Simulation summary

According to r²SCAN, Al3GaYN5 (Imm2, orthorhombic) (under biaxial strain of +1% in the (100) plane) (remark: without LO-TO splitting) has a highest optical phonon frequency at Γ of 787 cm⁻¹.
According to BEEF-vdW, La5Si2O12 (C2/m) (remark: doubtful: it includes the strain energy of another functional's geometry) has a heat of formation of -3.1 eV per atom.
At the GGA-PBEsol level, Au2Mn (I4/mmm, tetragonal) (cell parameters taken from TiAu2) shows an average DOS within approximately ±0.2 eV of the Fermi level of 0.337 states/eV per atom, a mean magnitude of the group velocity on the Fermi surface of 7.663 10⁵ m/s, a degree of spin polarisation around EF of -6.18 % and a maximum local spin moment of 3.915 μ_B. Experimentally, unstrained Au2Mn (I4/mmm) has an ordered moment of 3.5 μB (for Mn).
According to GGA-PBEsol, In2CdSiO6 (R3, rhombohedral) has a wavenumber of the lowest-lying optical phonon at the Brillouin zone centre (negative if imaginary) of 97.82 cm⁻¹, an orientationally averaged electronic relative permittivity εr,∞ of 4.735, a zero-frequency electronic refractive index (directional average) of 2.176 and an optical anisotropy Δn (ne − no) of -0.061.
At the GGA-PBEsol level, rutile SnO2 (P42/mnm, tetragonal) shows an elastic constant C33 of 402.8 GPa, an elastic constant C44 of 89.12 GPa, an isotropic Poisson ratio (VRH) of 0.300, a speed of sound (longitudinal, polycrystalline) of 6.711 km s⁻¹, a shear sound speed (polycrystalline) of 3.584 km s⁻¹ and a Debye temperature derived from elastic moduli of 517.6 K. When it is measured, the C33 is 449.6 GPa (cassiterite (rutile structure), 298 K), the C44 is 103.1 GPa (single crystal, 300 K), the Poisson's ratio is 0.29 (single crystal, Voigt-Reuss-Hill average of ultrasonic elastic constants), the longitudinal speed of sound is 6.91 km/s (rutile, polycrystal), the transverse speed of sound is 3.81 km/s and the Debye temperature is 563 K (rutile).
At the PET-OMAD-S (machine-learned potential) level, HfTlS2Cl (P21/m, monoclinic) shows a V/N of 25 Å³ per atom.
According to PET-MAD-S 1.6 (machine-learned potential), Mo3ZrGe2 (I4mm, tetragonal) (remark: doubtful: it relaxed to a cell whose proportions differ from the given one's by over 8%) has a heat of formation of -0.2 eV per atom.
At the GGA-PBEsol level, GaLa3O (Pm-3m, cubic) (remark: without LO-TO splitting) shows a highest optical phonon frequency at Γ of 384 cm⁻¹.
According to GFN1-xTB (tight binding), SnPb4Se2Te3 (R3m, rhombohedral) (remark: without LO-TO splitting) has a highest optical phonon frequency at Γ of 200 cm⁻¹.
At the vdW-DF-cx level, CaSrS2 (R-3m, rhombohedral) (remark: without LO-TO splitting) shows a highest optical phonon frequency at Γ of 256 cm⁻¹.
At the TM level, α-AlAgO2 (remark: doubtful: it includes the strain energy of another functional's geometry) shows a heat of formation of -2.0 eV per atom.
According to GGA-PBEsol, VAuBeO4 (I-4, tetragonal) (cell parameters taken from BeAgVO4) (remark: without LO-TO splitting) has a highest optical phonon frequency at Γ of 849 cm⁻¹.
At the r²SCAN level, NiIrZrSi2 (I-4m2, tetragonal) shows a wavenumber of the lowest-lying optical phonon at the Brillouin zone centre (negative if imaginary) of 134.2 cm⁻¹.
At the GGA-PBEsol level, AgRh2Y3 (P4/mmm, tetragonal) shows a V/N of 21 Å³ per atom.
At the r²SCAN level, NiZnLa2Sb2 (P-6m2, hexagonal) shows a density ρ of 7.148 g/cm³, a ⟨dNN⟩ of 2.795 Å, a unit-cell parameter a of 4.416 Å, a unit-cell parameter c of 8.876 Å and an average of the 3 shortest interatomic distances from the Zn site of 2.550 Å.
According to HSE03, Al5InAs6 (P-31m) (-3% uniaxial strain along [1-100], other dimensions held) has a computed band-gap energy of 0.0 eV.
According to GGA-PBEsol, Ta2Sr2O7 (C2/m, monoclinic) has a wavenumber of the lowest-lying optical phonon at the Brillouin zone centre (negative if imaginary) of 73.29 cm⁻¹, an orientationally averaged electronic relative permittivity εr,∞ of 3.311, a mean κ_lat (T = 300 K) of 3.584 W/m-K, a κl,avg (300 K, no isotope scattering) of 3.587 W/m-K and a zero-frequency electronic refractive index (directional average) of 1.820.
According to rigid-ion Morse (force field), ZnGeO3 (Amm2, orthorhombic) has a V/N of 14 Å³ per atom.
According to GGA-PBEsol, Hg2CdMgS4 (Cm, monoclinic) has a unit-cell parameter a of 13.55 Å, a lattice parameter b of 4.121 Å, a unit-cell parameter c of 7.116 Å, a density ρ of 5.656 g/cm³, a ⟨dNN⟩ of 2.493 Å and a β (conventional cell) of 100.2 deg.
According to AM05, Sn2GePb5 (Cmm2, orthorhombic) (under biaxial strain of +2% in the (001) plane) has an average DOS within approximately ±0.2 eV of the Fermi level of 0.233 states/eV per atom, an E(ε) − E(0) of 3.373 meV per atom and an avg. in-plane stress (+ = tension) of 0.724 GPa.
At the PBEsol+SOC level, ZrLuBa2O6 (C2/m, monoclinic) shows an average DOS within approximately ±0.2 eV of the Fermi level of 1.025 states/eV per atom.
According to HSE, Ta2H (I41/amd, tetragonal) has a V/N of 13 Å³ per atom.
At the r²SCAN+SOC level, AuZnPd2Sc2 (Amm2, orthorhombic) shows an average DOS within approximately ±0.2 eV of the Fermi level of 0.441 states/eV per atom.
At the optPBE-vdW level, Au2BaTe2 (P-3m1, trigonal) shows a heat of formation of -0.7 eV per atom.